Simulation summary

chromium(II) oxide (space group #131) / HSE06 (remark: not the ground state; doubtful; without LO-TO splitting) / ω_max(Γ) 665 cm⁻¹
C3ClN (space group P21/m) / rVV10 (remark: without LO-TO splitting) / ω_max(Γ) 2241 cm⁻¹
cobalt titanate (space group #148) / r2SCAN (remark: without LO-TO splitting) / ω_max(Γ) 680 cm⁻¹; vs lab value: highest zone-centre phonon 693 cm⁻¹ (ilmenite, single crystal, 300 K, polarized Raman scattering)
AlB2-type zirconium diboride, applied [0001]–[1-100] shear of +4.5% / r2SCAN (remark: without LO-TO splitting) / ω_max(Γ) 775 cm⁻¹
BeAg2GeTe3Se (space group #1), -1.5% equibiaxial strain in (001) / PET-OMAD-S (machine-learned potential) (remark: without LO-TO splitting) / ω_max(Γ) 469 cm⁻¹
SrMgAgZn (space group #160) / PBEsol (remark: without LO-TO splitting) / ω_max(Γ) 271 cm⁻¹
Na2GeBr2Cl2 (space group #65), +3% [010] uniaxial strain / PBEsol (remark: without LO-TO splitting) / ω_max(Γ) 210 cm⁻¹
Zr3Nb3N4 (space group R32) / HSE06 (remark: without LO-TO splitting) / ω_max(Γ) 616 cm⁻¹
Y3AsTe2 (space group #164), -0.75% equibiaxial strain in (0001) / HSE06 (remark: without LO-TO splitting) / ω_max(Γ) 214 cm⁻¹
MoRhAg (space group #44) / PBEsol (remark: without LO-TO splitting) / ω_max(Γ) 231 cm⁻¹
Mg4TeSe3 (space group #221), +1% equibiaxial strain in (111) / PBEsol+D3(BJ)-ATM (remark: without LO-TO splitting) / ω_max(Γ) 287 cm⁻¹
TaIrNi (space group Imm2) / PBEsol (remark: without LO-TO splitting) / ω_max(Γ) 215 cm⁻¹